DFT results

Cu2HgSnSe2S2 (C2) was studied in DFT-HSE06, where its ΔEf equals -0.4 eV per atom.
Within DFT-r2SCAN, L21 InMnNi2 is found to have a ΔEf of -0.2 eV per atom. Measurements on it find a formation enthalpy of -97.99 kJ/mol (298 K, direct reaction calorimetry).
Within r2SCAN0, CaMg7WO32S7 (P1) is found to have a ΔEf of -2.2 eV per atom.
Within DFT-r2SCAN, Ti5B2C3 (Cmmm) is found to have a ΔEf of -1.0 eV per atom.